Calculated properties

CHGNet 0.3.0 (machine-learned potential) gives CrFe$_{3}$O$_{6}$ in No. 146 a Voigt–Reuss–Hill shear modulus of 54.48 GPa, a Hill-averaged Young's modulus of 144.1 GPa, a C11 of 218.1 GPa, a C12 of 113.3 GPa, a C13 of 94.67 GPa and a C33 of 183.4 GPa.
SevenNet-0 (machine-learned potential) predicts that Hf2N2Se in P-3m1 (on the lattice of Hf2N2S) has a Voigt–Reuss–Hill shear modulus of 59.18 GPa, a Hill-averaged Young's modulus of 161.9 GPa, a C11 of 306.1 GPa, a C12 of 200.3 GPa, a C13 of 148.2 GPa and a C33 of 261.2 GPa.
vdW-DF-cx gives Sb2Te3 in R-3m a Voigt–Reuss–Hill shear modulus of 27.46 GPa, a Hill-averaged Young's modulus of 68.90 GPa, a C11 of 86.38 GPa, a C12 of 23.00 GPa, a C13 of 34.83 GPa and a C33 of 64.01 GPa. Experimentally, Sb2Te3 (R-3m) has a shear modulus of 18 GPa (polycrystal, 300 K, resonant ultrasound) and a Young's modulus of 45 GPa (polycrystal, 300 K, resonant ultrasound).
PBE+D3(BJ) predicts that In2AlAs3 in I-4m2 has a Voigt–Reuss–Hill shear modulus of 29.74 GPa, a Hill-averaged Young's modulus of 76.39 GPa, a C11 of 105.8 GPa, a C12 of 26.27 GPa and a C13 of 45.82 GPa.
r2SCAN meta-GGA predicts that ferrous fluoride in No. 136 has a Voigt–Reuss–Hill shear modulus of 34.74 GPa, a Hill-averaged Young's modulus of 94.51 GPa, a largest local spin magnetic moment μ$_{spin}$ of 3.683 Bohr magnetons, a Poisson's ratio from the Hill-averaged bulk and shear moduli of 0.360 and an aggregate compressional wave velocity V$_{P}$ of 6.057 km/s. Experiment gives it an ordered moment of 4.05 μB (for Fe, at a low temperature).
PET-MAD-S 1.6 (machine-learned potential) predicts that rubidium lead triiodide in No. 63 has a Voigt–Reuss–Hill shear modulus of 7.12 GPa, a Hill-averaged Young's modulus of 18.60 GPa, a Poisson's ratio from the Hill-averaged bulk and shear moduli of 0.306, an aggregate compressional wave velocity V$_{P}$ of 2.250 km/s, a transverse acoustic velocity v$_{T}$ in polycrystalline form of 1.189 km/s and an elastic Debye temperature θ$_{D}$ of 111.7 K.
PET-OMAD-S (machine-learned potential) gives cubic PTO a Voigt–Reuss–Hill shear modulus of 91.62 GPa, a Hill-averaged Young's modulus of 234.2 GPa, a relative energy vs. the R3m polymorph of 11.80 meV per atom, a Poisson's ratio from the Hill-averaged bulk and shear moduli of 0.278, an aggregate compressional wave velocity V$_{P}$ of 5.974 km/s and a transverse acoustic velocity v$_{T}$ in polycrystalline form of 3.311 km/s. Experimentally, PbTiO3 (P4mm) has a Young's modulus of 81 GPa (298 K). Experimentally, PbTiO3 (phase not stated) has a Poisson's ratio of 0.2 (approximate, ceramic with PbTiO3 main phase).
PET-OMat-S (machine-learned potential) gives indium bismuthide in No. 129 a Voigt–Reuss–Hill shear modulus of 11.22 GPa, a Hill-averaged Young's modulus of 30.73 GPa, a C11 of 58.38 GPa, a C12 of 34.67 GPa, a C13 of 33.17 GPa and a C33 of 41.00 GPa.
PET-MAD-S 1.6 (machine-learned potential) predicts that HfZr$_{2}$Nb$_{2}$N$_{5}$ in No. 8 has a Voigt–Reuss–Hill shear modulus of 113.7 GPa and a Hill-averaged Young's modulus of 291.0 GPa.
MACE-MPA-0 (machine-learned potential) predicts that Al$_{4}$Ge in No. 166 has a Voigt–Reuss–Hill shear modulus of 12.03 GPa, a Hill-averaged Young's modulus of 33.30 GPa, a C11 of 75.89 GPa, a C12 of 51.16 GPa, a C13 of 33.15 GPa and a C33 of 57.16 GPa.
GFN1-xTB (tight binding) predicts that hexagonal-diamond germanium in No. 194 has a Voigt–Reuss–Hill shear modulus of 32.15 GPa, a Hill-averaged Young's modulus of 83.64 GPa, a C11 of 117.1 GPa, a C12 of 53.51 GPa, a C13 of 39.83 GPa and a C33 of 129.3 GPa. In the lab, Ge (Fd-3m) shows a shear modulus of 53 GPa and a Young's modulus of 138 GPa.
MACE-MPA-0 (machine-learned potential) predicts that TaWNbP$_{3}$ in No. 156 has a Voigt–Reuss–Hill shear modulus of 120.8 GPa, a Hill-averaged Young's modulus of 307.6 GPa, a C11 of 338.1 GPa, a C12 of 150.7 GPa, a C13 of 159.0 GPa and a C33 of 437.9 GPa.
MACE-MPA-0+D3(BJ) (machine-learned potential) predicts that Ga3ScO6 in R-3 (R-3 order with 50% unlike pairs) has a Voigt–Reuss–Hill shear modulus of 79.27 GPa, a Hill-averaged Young's modulus of 209.4 GPa, a largest normal-mode wavenumber at the simulation cell's Brillouin-zone center of 673.9 1/cm, a ΔE relative to the R3 configuration of 2.993 meV per atom, a Poisson's ratio from the Hill-averaged bulk and shear moduli of 0.321 and an aggregate compressional wave velocity V$_{P}$ of 7.294 km/s.
MACE-MPA-0 (machine-learned potential) predicts that KYHf$_{2}$O$_{6}$ in No. 123 has a Voigt–Reuss–Hill shear modulus of 84.21 GPa, a Hill-averaged Young's modulus of 216.2 GPa, a C11 of 303.0 GPa, a C12 of 80.46 GPa, a C13 of 96.23 GPa and a C33 of 356.4 GPa.
GFN1-xTB (tight binding) gives wurtzite GaAs in P63mc a Voigt–Reuss–Hill shear modulus of 30.10 GPa, a Hill-averaged Young's modulus of 76.55 GPa, a relative energy vs. the sphalerite-type polymorph of 4.44 meV per atom, a Poisson's ratio from the Hill-averaged bulk and shear moduli of 0.271, an empirically estimated Vickers hardness of 4.546 GPa and an aggregate compressional wave velocity V$_{P}$ of 4.385 km/s. As measured, GaAs (F-43m) has a Knoop hardness of 750 kgf/mm² (50 g load). As measured, GaAs (cubic, F-43m) has a longitudinal speed of sound of 5.2 km/s. As measured, GaAs (sphalerite, F-43m) has a Poisson's ratio of 0.29. As measured, GaAs (zincblende, F-43m) has a shear modulus of 48.8 GPa (isotropic polycrystal average) and a Young's modulus of 120 GPa.
WC predicts that rock salt boron nitride has a Voigt–Reuss–Hill shear modulus of 345.1 GPa, a Hill-averaged Young's modulus of 796.6 GPa, a C11 of 566.9 GPa, a C12 of 292.7 GPa and a C44 of 628.4 GPa. Experiment gives BN (cubic, F-43m) a shear modulus of 409 GPa. Experiment gives BN (phase not stated) a Young's modulus of 33.8 GPa (ceramic, 298 K, perpendicular to grain).